DFT results

Crystal; Space group; experimental value; Functional; E_form [eV/atom]
VCl3; R-3; formation enthalpy = -580.8 kJ/mol (298 K, standard value quoted from the CRC Handbook); rev-vdW-DF2; -1.43
NdScO3; Pnma; -; optB86b-vdW; -3.70
TiBr4; Pa-3; formation enthalpy = -616.5 kJ/mol, or -1.278 eV/atom (powder, 298.15 K, calorimetry of the direct reaction of titanium with bromine); optB86b-vdW; -1.18
Ni2B; I4/mcm; formation enthalpy = -63.8 kJ/mol (tetragonal, 298 K); PET-OMat (a learned potential that was trained on PBE), at its own relaxed structure and not DFT's; -0.28
alpha-WC; -; formation enthalpy = -41 kJ/mol (298 K); r2SCAN+rVV10, corrected for spin-orbit coupling; -0.18
B1 RbF; -; formation enthalpy = -557.7 kJ/mol (298 K); optB86b-vdW; -2.82
Pd2Si; P-62m; formation enthalpy = -240 kJ/mol, or -0.828 eV/atom (298 K); PBE; -0.69
L21 Co2TiAl; -; formation enthalpy = -220 kJ/mol (powder, 298 K, high-temperature direct synthesis calorimetry); vdW-DF2; -0.63
B2 NiGa; Pm-3m; formation enthalpy = -89.81 kJ/mol (powder, 298 K, direct synthesis calorimetry); revTPSS; -0.45
CsYHgSe3; Cmcm; -; vdW-DF2; -1.23
PbAlO(BO3); Pnma; -; HSE06; -2.39
chalcopyrite CdSiAs2; I-42d; formation enthalpy = -74.5 kJ/mol, or -0.193 eV/atom; AM05; -0.12
klockmannite CuSe; -; formation enthalpy = -39.6 kJ/mol (at 298 K, by calorimetry); revPBE; -0.10
Na2ZnSn2S6; Fdd2; -; r2SCANh; -0.87
chalcopyrite LiInTe2; I-42d; -; optB86b-vdW; -0.59
CuSO4; Pnma; formation enthalpy = -771.4 kJ/mol (chalcocyanite, 298.15 K); HSEsol; -1.29
Rb2CuCl4; Cmce; -; PBEsol; -1.41
ScRh3; Pm-3m; formation enthalpy = -207 kJ/mol (give or take 0.015, by direct synthesis calorimetry); r2SCAN+D4; -0.65
FeOCl; Pmmn; formation enthalpy = -411 kJ/mol (powder, 298.15 K, HCl solution calorimetry); r2SCAN0; -1.75
Tl3CuNb2Se12; P21/c; -; LDA; -0.42
grossite (CaAl4O7); -; formation enthalpy = -4004 kJ/mol (298 K); PBE0; -3.19
ScAu2; I4/mmm; formation enthalpy = -250.2 kJ/mol (high-temperature direct synthesis calorimetry); HSE06, corrected for spin-orbit coupling; -0.87
Nd10OSe14; I41/acd; -; revTPSS; -2.12
Cs2CrO4; Pnma; formation enthalpy = -341.45 kcal/mol (298.15 K, solution calorimetry); PBEsol; -2.08
SrGa2S4; Fddd; -; PBE0; -1.34
ErFeO3; Pnma; formation enthalpy = -1397 kJ/mol (compiled experimental thermochemistry); revPBE; -2.29
K2ZnSn2Se6; P4/ncc; -; rVV10; -0.70
(NH4)6Sb4(SO4)3F12; P3; -; r²SCAN; -1.31
tetragonal WSi2; I4/mmm; formation enthalpy = -22.168 kcal/mol, or -0.32043 eV/atom (298 K); vdW-DF-cx; -0.38
KFeO2; Pbca; formation enthalpy = -691 kJ/mol (298 K, thermochemical tables); r2SCAN+rVV10; -1.83
C15 ZrCo2; Fd-3m; formation enthalpy = -107 kJ/mol (298 K, direct synthesis calorimetry); HSE06+D3; -0.16
PbSiO3; P2/c; formation enthalpy = -273.83 kcal/mol (alamosite); vdW-DF-cx; -2.23